Computed values

- As₄Co₃La₂Ru in P4̄m2, no. 115: r2SCAN largest sphere-integrated spin magnetic moment 0.96 μ_B
- NiO₆S₂ in R3, no. 146: r2SCAN+U+rVV10 largest sphere-integrated spin magnetic moment 1.75 μ_B
- O₇Pu₂Si₂ in C2/m, no. 12: r2SCAN+U largest sphere-integrated spin magnetic moment 4.43 μ_B
- NiCO3 in Pna21: r2SCAN+U largest sphere-integrated spin magnetic moment 1.71 μ_B, energy of the most stable non-altermagnetic spin configuration with respect to the most stable altermagnetic one -7.0 meV per magnetic atom [observed: NiCO3 (R-3c): ordered moment = 1.9 μB (for Ni, at 4.5 K, by neutron diffraction, on a powder)]
- Ba₂CuO₆Te in I4/mmm, no. 139: r2SCAN largest sphere-integrated spin magnetic moment 0.66 μ_B
- As₂HfMnO₈ in I4̄m2, no. 119: r2SCAN+U largest sphere-integrated spin magnetic moment 4.30 μ_B
- trirutile cobalt antimonate: r2SCAN+U largest sphere-integrated spin magnetic moment 2.61 μ_B, energy of the most stable non-altermagnetic spin configuration with respect to the most stable altermagnetic one -5.3 meV per magnetic atom [observed: ordered moment = 3.3 μB (for Co, give or take 0.2, extrapolated to 0 K, by neutron diffraction)]
- BCaCoN in P4/nmm, no. 129: r2SCAN largest sphere-integrated spin magnetic moment 1.41 μ_B
- AsCrSb₄Zr₁₀ in I422, no. 97: r2SCAN largest sphere-integrated spin magnetic moment 2.83 μ_B
- Ce2C2Cl in C2/c: r2SCAN largest sphere-integrated spin magnetic moment 0.79 μ_B
- CrGe₂Ti₈ in Immm, no. 71: r2SCAN largest sphere-integrated spin magnetic moment 0.81 μ_B
- AgCu₂F₈Tl in I422, no. 97: r2SCAN+U largest sphere-integrated spin magnetic moment 0.78 μ_B, energy of the most stable non-altermagnetic spin configuration with respect to the most stable altermagnetic one -1.1 meV per magnetic atom
- FeO₆Sc₂Ti in P1, no. 1: r2SCAN+U largest sphere-integrated spin magnetic moment 3.38 μ_B
- pyrite-type manganese ditelluride in Pa3̄, no. 205: r2SCAN+rVV10 largest sphere-integrated spin magnetic moment 4.36 μ_B, avg. spin splitting (VBM − 1 eV to VBM) 0.050 eV, average spin splitting in the lowest 1 eV of unoccupied states 0.063 eV, max. current spin polarization P_max 15 %, energy of the most stable non-altermagnetic spin configuration with respect to the most stable altermagnetic one 0.2 meV per magnetic atom [observed: ordered moment = 4.28 μB (for Mn, 4 K, neutron diffraction)]
- BiCu₃F₁₂K₂ in C2/m, no. 12: r2SCAN+U largest sphere-integrated spin magnetic moment 1.21 μ_B
- GaMgMnRu in F4̄3m, no. 216: r2SCAN largest sphere-integrated spin magnetic moment 3.71 μ_B
- NpSe2Br2 in C2/m: r2SCAN+rVV10 largest sphere-integrated spin magnetic moment 3.19 μ_B
- MnRe₂O₈ (manganese(II) perrhenate) in C2/m, no. 12: r2SCAN+U+rVV10 largest sphere-integrated spin magnetic moment 4.20 μ_B
- HfIn₄Ti₃ in Pmma, no. 51: r2SCAN largest sphere-integrated spin magnetic moment 0.93 μ_B, energy of the most stable non-altermagnetic spin configuration with respect to the most stable altermagnetic one -13 meV per magnetic atom
- NiCu in C2/m: r2SCAN largest sphere-integrated spin magnetic moment 0.48 μ_B
- RhRu₃V₄ in P4/mmm, no. 123: r2SCAN largest sphere-integrated spin magnetic moment 1.06 μ_B
- Co₃Si₅U₂ in Ibam, no. 72: r2SCAN largest sphere-integrated spin magnetic moment 1.82 μ_B
- AuCuMnPd in I4̄m2, no. 119: r2SCAN largest sphere-integrated spin magnetic moment 4.15 μ_B
- K4Cu3(HAsO4)2(AsO4)2 in P21/c: r2SCAN+U largest sphere-integrated spin magnetic moment 0.73 μ_B, avg. spin splitting (VBM − 1 eV to VBM) 0.009 eV, average spin splitting in the lowest 1 eV of unoccupied states 0.003 eV, energy of the most stable non-altermagnetic spin configuration with respect to the most stable altermagnetic one 0.0 meV per magnetic atom
- Br₄Cs₂F₂V in C2/m, no. 12: r2SCAN+U+rVV10 largest sphere-integrated spin magnetic moment 0.76 μ_B
- InLa₄Zn₂ in R3̄m, no. 166: r2SCAN largest sphere-integrated spin magnetic moment 0.18 μ_B
- schafarzikite-type NiO₄Sb₂: r2SCAN+U largest sphere-integrated spin magnetic moment 1.70 μ_B, avg. spin splitting (VBM − 1 eV to VBM) 0.031 eV, average spin splitting in the lowest 1 eV of unoccupied states 0.012 eV, energy of the most stable non-altermagnetic spin configuration with respect to the most stable altermagnetic one 3.1 meV per magnetic atom
- AgBr₆Co₂Cs in C2/c, no. 15: r2SCAN+U+rVV10 largest sphere-integrated spin magnetic moment 2.58 μ_B, energy of the most stable non-altermagnetic spin configuration with respect to the most stable altermagnetic one -0.7 meV per magnetic atom
- Ce₂Cu₉Mn₃P₇ in P6̄, no. 174: r2SCAN largest sphere-integrated spin magnetic moment 3.91 μ_B
- Hf₆In₂Mn in P6̄2m, no. 189: r2SCAN largest sphere-integrated spin magnetic moment 2.44 μ_B
- HfFeAs in Pnma: r2SCAN largest sphere-integrated spin magnetic moment 2.47 μ_B, avg. spin splitting (VBM − 1 eV to VBM) 0.084 eV, average spin splitting in the lowest 1 eV of unoccupied states 0.051 eV, energy of the most stable non-altermagnetic spin configuration with respect to the most stable altermagnetic one 17 meV per magnetic atom
- Ir₃MnZn₂ in Cmmm, no. 65: r2SCAN largest sphere-integrated spin magnetic moment 3.34 μ_B